First-principles data

Mn4Sb2O9 in P-1 was studied in r²SCAN+U, where its magnetic moment per atom equals 0.00 μB/atom. Within DFT (PBEsol), intermetallic Pd5Au4Al in Cmmm is found to have a modulus of rigidity (G) of 38 GPa and an elastic modulus of 107 GPa. Within DFT (PBEsol), intermetallic Ti3CuAu2 in Pmma is found to have a cell volume per atom of 15.4 Å³/atom. NiPt3Si4 in Pm was studied in DFT (PBEsol), where its ΔHf equals -0.70 eV per atom. Ti8AlSi3 (titanium aluminum silicide) in P422 was studied in r2SCAN meta-GGA, where its magnetic moment per atom equals 0.00 μB/atom. The (20-21) surface of KCo2Al9 in P6/mmm (no spin) was studied in r2SCAN meta-GGA, where its surface energy σ equals 1.31 J/m². Ni4Al4O4(AsO3)(AsO4)3 in P1 was studied in r²SCAN+U, where its ρ equals 4.75 g/cc. Within the study of a defect in HSE06 (with r²SCAN's lattice and size correction), a hydrogen interstitial in Sc3O4F in Cmc2_1 is found to have a HSE06 donor ionization energy of 2.17 eV, a HSE06 defect acceptor level above the VBM of 4.37 eV, a HSE06 energy separation between the deepest defect level and the nearest band edge of 2.17 eV and an E_f(H_i⁺, EF = E_VBM) from HSE06 referenced to H2(g) of -2.69 eV. KLuCu3Ni3(P2O7)4 in P2 was studied in r²SCAN+U, where its ΔHf equals -2.21 eV per atom. Within r2SCAN meta-GGA, Pt2CuSi (platinum copper silicide) in Pnma is found to have a ρ of 14.07 g/cc, a formation energy with respect to competing phases of 111 meV/atom, a cohesive energy (E_coh) of 5.43 eV per atom and an electronic DOS g(EF) of 0.31 per eV per atom. Th2CAs in R-3m was studied in RPA on RPBE's orbitals, for r²SCAN+rVV10's lowest face, where its RPA surface energy equals 1.16 J/m². A (130) slab of ordered W0.5Mo0.5 in Cmmm was studied in r2SCAN meta-GGA, where its surface energy σ equals 3.57 J/m². Within the study of a defect (r²SCAN+rVV10, along one configuration coordinate), a zinc-on-aluminum substitution in Al3SbBr6 in P6_3 is found to have a full width at half maximum of the defect emission at 300 K of 0.39 eV and a defect Huang-Rhys factor S of 18.0. Pt2SiP2Se in Pca2_1 was studied in r²SCAN+rVV10, where its cell volume per atom equals 16.5 Å³/atom. Within r2SCAN meta-GGA, MgScAlSe4 (magnesium scandium aluminum selenide) in Pnma is found to have a ΔHf of -1.51 eV per atom. CaBe2N2 in I4/mcm was studied in r2SCAN meta-GGA, where its cell volume per atom equals 10.5 Å³/atom. Measurements on it find a volume of 10.64 Å³/atom (diffraction). Within r²SCAN+U, Tl4WO5 (thallium tungsten oxide) in I4 is found to have a bulk modulus K of 43 GPa. Within r²SCAN for the defects, against the other code's G0W0 band edges, KTaO3 in Pm-3m is found to have a p-type doping limit above the G0W0 VBM of 1.13 eV and an n-type doping limit below the G0W0 CBM of -1.13 eV. Within r2SCAN meta-GGA, Ba5Hf4NbN10 in P4/n is found to have a modulus of rigidity (G) of 42 GPa and an elastic modulus of 113 GPa. A hydrogen interstitial in AlTaN2 (aluminum tantalum nitride) in P6_3/mmc was studied in r2SCAN meta-GGA, where its binding energy (BE) of one additional H atom equals -1.84 eV, its lattice volume expansion due to a single hydrogen interstitial equals 3.2 Å³ and its total magnetic moment of the cell with one extra H atom relative to the pristine cell equals 0.00 Bohr magnetons. Within r2SCAN meta-GGA, intermetallic RhPb2 in I4/mcm is found to have a ρ of 12.92 g/cc, a formation energy with respect to competing phases of 13 meV/atom, a cohesive energy (E_coh) of 3.80 eV per atom and an electronic DOS g(EF) of 0.49 per eV per atom. Te3SO12 in P-1 was studied in r²SCAN+D4, where its exfoliation energy (E_exf) equals 11.6 meV/Å^2. Sr2GeO4 in Fddd was studied in r2SCAN meta-GGA, where its bulk modulus K equals 87 GPa. Within HSE06 hybrid DFT, AlCrTa2O8 in Imm2 is found to have a magnetic moment per atom of 0.00 μB/atom. Within r2SCAN meta-GGA, a (10-11) slab of intermetallic Sc2ZrRe5 in R-3m is found to have a surface energy σ of 2.69 J/m². Within r2SCAN meta-GGA, InSnTe2 (indium tin telluride) in R-3m is found to have a cell volume per atom of 31.2 Å³/atom. Within r2SCAN meta-GGA, a (111) slab of CaAl4O7 (calcium aluminum oxide) in Cmcm is found to have a surface energy σ of 1.20 J/m². Within r2SCAN meta-GGA, BeSiN2 in P4_12_12 is found to have a magnetic moment per atom of 0.00 μB/atom. Within r2SCAN meta-GGA, HfRuSb in F-43m (elements: metals) is found to have a minimum site-exchange energy of two unlike atoms of 0.84 eV. Within r²SCAN+rVV10, a (001) slab of BaLu2Sn2Se (barium lutetium tin selenide) in Pmmn is found to have a work function Φ of 1.46 eV. Within HSEsol, Ba3PtO4 (barium platinum oxide) in Cmm2 is found to have a magnetic moment per atom of 0.00 μB/atom. Cr2B9P13 in R3m was studied in HSE06 hybrid DFT, where its ΔHf equals -0.37 eV per atom.